Calculated properties

| formula | space group | measured | method | mean atomic volume [Å^3/atom] |
|---|---|---|---|---|
| Ti₁₁Zr₃Ag₂Sr₁₆O₄₈ | P1 | - | r2SCANh | 12.4 |
| Mg2ZnBeTe4 | I-4 | - | r2SCAN+rVV10 | 29.0 |
| ordered Ge₀.₀₅Si₀.₉₅C | Pm | - | r2SCAN+rVV10 | 10.4 |
| Fe₉Na₇O₁₈ | P-1 | - | r2SCAN+U+rVV10 | 11.0 |
| Zn₂AuCuRh₂Ge | Imm2 | - | r2SCAN | 13.8 |
| Be10Se11 | C2/m | - | r2SCAN+rVV10 | 17.8 |
| NiO | I4/m | NiO (Fm-3m): volume = 9.08 Å³/atom (diffraction) | r2SCAN+U | 13.4 |
| β-Ba₃Ge₄ | - | volume = 31.93 Å³/atom (diffraction) | r2SCAN | 32.3 |
| YCuP2S6 | P21 | - | r2SCAN | 22.6 |
| TaAlPd₃Se₄ | P-43m | - | r2SCAN | 21.3 |
| WMn11P23N | P1 | - | r2SCAN | 13.5 |
| Ga₂Ca₃Ge₃O₁₂ garnet | - | volume = 11.51 Å³/atom (300 K, diffraction) | PBEsol | 11.5 |
| Nb₂LaCsO₇ | Pmc2₁ | Nb2LaCsO7 (P4/mmm): volume = 15.49 Å³/atom (296 K, diffraction) | HSE06 | 15.6 |
| ordered SnTe₀.₁₂₅S₀.₈₇₅ | R3 | - | r2SCAN+rVV10 | 26.7 |
| Cs4Ag21Cd12 | P-3 | - | r2SCAN+rVV10 | 27.0 |
| Ni5Pt3 | Immm | - | r2SCAN | 12.5 |